compound  symmetry  system  theory  remark  result  expt.
Cd$_{2}$SnGeO$_{6}$  R3  on the lattice of Zn2SnGeO6  B3LYP  -  calculated band gap 3.42 eV  -
TaNbO$_{5}$  Pmn2$_{1}$  +1.5% biaxial strain in the (010) plane, other dimensions held  HSE06@PBE  -  calculated smallest direct gap 4.586 eV  -
CsVF5  Pmc21  -  PBE+U  -  lattice constant a 5.823 Å; lattice constant b 8.233 Å; lattice constant c 11.04 Å  -
InTe  C2/m  -  PBE+D3(BJ)  -  volume 30.2 Å³/atom  InTe (Fm-3m): volume = 29.22 Å³/atom (diffraction)
ordered Ga$_{0.5}$Al$_{1.5}$O$_{3}$  Cm  -  PBEsol  -  energy of formation -2.72 eV/atom  -
NaAuO$_{2}$  Cmcm  -  HSE06@PBE  -  calculated band gap 2.98 eV  -
Ti$_{3}$Nb$_{2}$CN$_{4}$  R3m  -1% uniaxial strain along [0001]  PBEsol  -  density of states within about 0.2 eV of the Fermi level 0.377 states/eV per atom; energy relative to the unstrained cell 1.252 meV/atom; uniaxial stress, positive in tension -3.627 GPa  -
BaTiO$_{3}$  C222$_{1}$  +2.4% biaxial strain in the (001) plane, other dimensions held  PET-OMAD-S+D3(BJ) (machine-learned potential)  -  energy relative to the unstrained cell 13.64 meV/atom; mean in-plane stress, positive in tension 6.675 GPa  -
Co$_{3}$Sn$_{3}$Si  Cm  -1% biaxial strain in the (001) plane  LDA  -  volume 15.9 Å³/atom  -
rock-salt AgCl  Fm-3m  -  GFN1-xTB (tight binding)  -  mean electron mass 0.74 m_e  electron mass = 0.41 m_e (polaron)
theta-Al2O3  C2/m  -  PBEsol  -  lowest optical phonon at the zone centre (negative if imaginary) 185.7 cm⁻¹; mean electronic relative permittivity 3.191; long-wavelength refractive index (mean over directions) 1.786  Al2O3 (phase not stated): electronic permittivity = 3.05, refractive index = 1.8 (rounded)
InGa$_{5}$N$_{6}$  Cm  -  PBE0@PBE  -  calculated band gap 3.10 eV  -
Fe$_{2}$PtPd$_{3}$Ni$_{2}$  Amm2  +3.6% uniaxial strain along [010]  PBE  -  net moment 1.16 μB/atom  -
GeSi$_{2}$O$_{6}$  C2  +1% biaxial strain in the (001) plane  CHGNet 0.3.0+D3(BJ) (machine-learned potential)  -  volume 13.3 Å³/atom  -
SnGeBi2Sb2Te8  P2  -  HSE06  doubtful: the step to a band edge, which was taken from another method's bands, may not hold here  calculated smallest direct gap 0.394 eV  -
ordered GaSb$_{0.5}$As$_{0.5}$  Pmm2  +2% biaxial strain in the (001) plane  HSE06+D3(BJ)  doubtful: the step to a band edge, which was taken from another method's bands, may not hold here  calculated smallest direct gap 0.215 eV  unstrained GaSb0.5As0.5 (alloy, F-43m): band gap = 0.81 eV